Simulation summary

## Cu3Mn3BiSb2 in P3m1
DFT (PBEsol) results
formation energy: 0.22 eV/atom

## TaNbRu2 in P4mm, at 4 GPa
DFT (PBEsol) results
lattice constant a: 3.014 Å
lattice constant c: 27.00 Å
density: 12.89 g/cm³
mean distance to the nearest neighbour: 2.677 Å
shortest distance from Ta to its first shell of neighbours: 2.631 Å
longest distance from Ta to its first shell of neighbours: 3.380 Å

## 1T-SnS2, +1% uniaxial strain along [1-100]
PBE+D3(BJ) results
lattice constant a: 3.693 Å
lattice constant c: 5.779 Å
density: 4.475 g/cm³
mean distance to the nearest neighbour: 2.582 Å
shortest distance from Sn to its first shell of neighbours: 2.582 Å
longest distance from Sn to its first shell of neighbours: 2.596 Å
measured: unstrained SnS2 (berndtite, P-3m1): density = 4.5 g/cm³ (synthetic); unstrained SnS2 (hP3, P-3m1): a = 3.64 Å

## NaFeMnO4 in Imma, +0.75% uniaxial strain along [001]
PET-OMat-S (machine-learned potential) results
volume: 11.6 Å³/atom

## Mg5ZnO6 in C2/m, -0.75% biaxial strain in the (010) plane
DFT (PBE) results
energy relative to the unstrained cell: 1.342 meV/atom
mean in-plane stress, positive in tension: -2.702 GPa

## CuIn2Se3Br in P1, -1% uniaxial strain along [100]
DFT (PBE) results
longest distance from Br to its first shell of neighbours: 2.754 Å
mean transverse strain: 0.319 %

## TiSiO4 in Cmmm
LDA (VWN) results
theoretical band gap: 1.02 eV

## HfSi5C6 in P3m1
PET-MAD-S 1.6 (machine-learned potential) results
formation energy: -0.24 eV/atom

## AlB5N6 in R32, +2% biaxial strain in the (0001) plane
PBE+D3(BJ) results
strain normal to the (0001) plane: -0.055 %

## AlSb in F-43m
LAK results
remark: without LO-TO splitting
highest zone-center phonon frequency: 317 cm-1
measured: highest zone-centre phonon = 319 cm⁻¹ (infrared reststrahlen reflectivity)

## BN in P-6m2, -0.5% uniaxial strain along [11-20]
GW (G₀W₀@PBE) results
theoretical smallest direct gap: 5.930 eV
measured: BN (hexagonal (layered), P63/mmc): smallest direct gap = 6.42 eV (film, 300 K, photocurrent excitation spectroscopy)

## W in Fm-3m
SCAN results
density of states within about 0.2 eV of the Fermi level: 1.147 states/eV per atom
mean Fermi velocity: 5.220 10⁵ m/s

## δ-TaN in Fm-3m
SCAN results
remark: doubtful
density of states within about 0.2 eV of the Fermi level: 0.356 states/eV per atom

## HfO2 in P42/nmc, -1.5% biaxial strain in the (001) plane, other dimensions held
PET-MAD-S 1.6+D3(BJ) (machine-learned potential) results
energy relative to the unstrained cell: 10.22 meV/atom
mean in-plane stress, positive in tension: -10.23 GPa

## BiSbS3, sheet, +1.5% uniaxial strain in its plane, at right angles to a shortest lattice vector
DFT (r2SCAN) results
energy relative to the unstrained cell: 1.311 meV/atom
uniaxial stress, positive in tension: 1.076 N/m

## Ga2NAs in R3m
CHGNet 0.3.0 (machine-learned potential) results
volume: 17.4 Å³/atom

## Mn4InGaO7 in P63/mmc
DFT (r2SCAN) results
largest spin moment on one atom: 4.460 μB

## MnTe2 in Pa-3, on the lattice of RuTe2
PET-OMat-S (machine-learned potential) results
longitudinal speed of sound in a polycrystal: 3.998 km/s
transverse speed of sound in a polycrystal: 2.760 km/s
elastic Debye temperature: 317.1 K

## Zr4AlN3 in P63/mmc, at 2.5 GPa
DFT (LDA) results
theoretical band gap: 0.00 eV

## VHfNbO6 in Cm, on the lattice of VTiNbO6
DFT (PBE) results
density of states within about 0.2 eV of the Fermi level: 0.433 states/eV per atom
spin polarisation near the Fermi level: 89.62 %
largest spin moment on one atom: 1.647 μB

## Pb2Sn4SSe5 in Cm, -0.5% uniaxial strain along [001]
DFT (PBE) results
energy relative to the unstrained cell: 0.069 meV/atom
uniaxial stress, positive in tension: -0.151 GPa

## Sc2Te3, ultrathin sheet
DFT (PBEsol) results
remark: without LO-TO splitting
highest zone-center phonon frequency: 254 cm-1

## AuCu3Ge4 in P2/m, +1.5% uniaxial strain along [100]
DFT (PBEsol) results
lattice constant a: 5.112 Å
lattice constant b: 3.881 Å
lattice constant c: 6.547 Å
density: 8.670 g/cm³
mean distance to the nearest neighbour: 2.493 Å
shortest distance from Ge to its first shell of neighbours: 2.444 Å

## Sr2HfSnO6 in P4/mbm
RPBE results
theoretical smallest direct gap: 2.790 eV